Computed values

GaSiO3 (P-31m) by r²SCAN -> volume 11.4 Å³ per atom
scheelite LiYF4 by r²SCAN -> volume 11.9 Å³ per atom; vs experimental value: volume = 11.93 Å³/atom (diffraction)
perovskite KCoF3 (Pm-3m) by r²SCAN+U -> volume 13.4 Å³ per atom; vs experimental value: volume = 13.49 Å³/atom (diffraction)
LiYS2 (R-3m) by r²SCAN -> volume 20.4 Å³ per atom
orthorhombic CeCrS3 (Pnma) by r²SCAN -> volume 19.4 Å³ per atom
Li2SrGeS4 (I-42m) by r²SCAN -> volume 21.0 Å³ per atom; vs experimental value: volume = 20.73 Å³/atom (293 K, diffraction)
tetragonal SrLaFeO4 (I4mm) by r²SCAN+U -> volume 13.6 Å³ per atom
trigonal BiCrTeO6 (P-31c) by r²SCAN+U -> volume 12.9 Å³ per atom